A Va_O (q = 0) center (next to 2 Nb) in Sr2NbTiO6 (space group P4/mmm, No. 123) (30-atom simulation cell) was studied in PBEsol+U, where its density of states within about 0.4 eV of the Fermi level equals 0.280 states/eV per atom. Within PBEsol, a (001)-oriented MnAu2 surface (space group I4/mmm, No. 139) (4.3 Å thick layer) is found to have a density of states within about 0.2 eV of the Fermi level of 0.440 states/eV per atom, a spin polarisation near the Fermi level of -27.61 % and a largest spin moment on one atom of 4.042 μB. GaAlPSb (space group P222_1, No. 17) was studied in HSE03, where its computed band gap equals 0.9 eV. Within PBEsol, a Va_Al (q = 0) center (site 1 of 5) in CuAl7 (space group P2/m, No. 10) (32-atom simulation cell) is found to have a mean outward shift of the defect site's first shell of neighbours of -0.048 Å and a largest shift of a host atom of 0.434 Å. A nanosheet of GeYSbTe4 was studied in LDA (remark: doubtful), where its electron affinity equals 5.5 eV. Within PBEsol, a (110)-oriented Ti2AuCu surface (space group P4mm, No. 99) (6.8 Å thick layer) is found to have a surface energy of 1.9 J/m2. Within HSE06@PBE, a nanosheet of In3Se2S (space group Cm, No. 8) (1L nanosheet) is found to have a computed band gap of 2.4 eV. a (11-20)-oriented ZnInAlO4 surface (space group R3m, No. 160) (8.2 Å thick layer) was studied in WC, where its electron affinity equals 4.4 eV. A Ta_V center in D022 VAl3 (space group I4/mmm, No. 139) (20% Ta substitution) was studied in PBEsol, where its density of states within about 0.4 eV of the Fermi level equals 0.273 states/eV per atom. The (010) surface of MoPt2-type VPt2 (space group Immm) (7.6 Å film) was studied in revPBE, where its work function equals 4.6 eV. Sn substituting for In (site 1 of 2) in In2GaAlS6 (space group R3) (1 in 6) was studied in PBE0, where its computed widest gap near the Fermi level equals 1.294 eV and its computed gap between filled and empty levels equals 0.000 eV. RbWN2F (space group P4/mmm) was studied in TPSS, where its density of states within about 0.4 eV of the Fermi level equals 0.337 states/eV per atom. Within PW91, Si2GeC (space group P-4m2, No. 115) is found to have a density of states within about 0.4 eV of the Fermi level of 0.190 states/eV per atom. Within PBE, CeB2C2 (space group P4/mbm, No. 127) is found to have a largest spin moment on one atom of 0.579 μB. As measured, it has an ordered moment of 1.5 μB (for Ce, 4.7 K, neutron powder diffraction). Within PBEsol, the (010) surface of ScVSiGe (space group Pmc21) (15.2 Å film) is found to have a density of states within about 0.2 eV of the Fermi level of 0.823 states/eV per atom. Within PBE, YSc3Cu4 (space group Im-3m) is found to have a density of 5.432 g/cm³, a mean distance to the nearest neighbour of 2.873 Å, a lattice constant a of 6.636 Å, a mean distance from Y to its 8 nearest neighbours of 2.873 Å and a mean distance from Sc to its 8 nearest neighbours of 2.873 Å. a (11-20)-oriented Mg3SSe2 surface (space group P3m1, No. 156) (4.1 Å thick layer) was studied in LDA (remark: doubtful: it includes the strain energy of another functional's geometry), where its surface energy equals 0.5 J/m2. a (001)-oriented LiF surface (5.9 Å thick layer) was studied in PBE+D3(BJ), where its ionization energy equals 7.8 eV. In experiments on LiF (Fm-3m), the ionisation energy is 12 eV (photoemission threshold, Eg + Ea). Within r²SCAN, a (0001)-oriented W4Mo surface (space group R-3m, No. 166) (18.2 Å thick layer) is found to have a work function of 4.2 eV. A Va_N (q = 0) center (next to 3 Si) in Zr3Si3N8 (space group R3, No. 146) (28-atom simulation cell) was studied in mBJ, where its net spin moment of the cell equals 1 μB and its largest spin moment on one atom equals 0.086 μB. Hf4CN3 (space group Pm-3m, No. 221) was studied in optB86b-vdW, where its computed band gap equals 0.0 eV. Within PET-OMat-S (machine-learned potential), a (11-20)-oriented AlBNSb surface (space group R3m, No. 160) (5.1 Å thick layer) is found to have a surface energy of 0.6 J/m2. a (010)-oriented SrSO3 surface (space group P2_1/m, No. 11) (15.7 Å thick layer) was studied in PBEsol, where its electron affinity equals 1.9 eV. Within PBEsol, a Ti_Cr center in CdCr2Se4 spinel (25% Ti substitution) (remark: doubtful: the moment doesn't fit the electron count, so bands are partly filled on this k-mesh) is found to have a net spin moment of the cell of 9.86 μB and a largest spin moment on one atom of 2.993 μB.